DFT results

Within OFR2, ScNi4Zn (#216) is found to have a cell volume per atom of 12.3 Å³ per atom. In experiments on SrTa4O11 (P6322), the volume is 13.05 Å³/atom (295 K, diffraction). SrTa4O11 (#182) was studied in MACE-MPA-0 (machine-learned potential), where its cell volume per atom equals 13.5 Å³ per atom.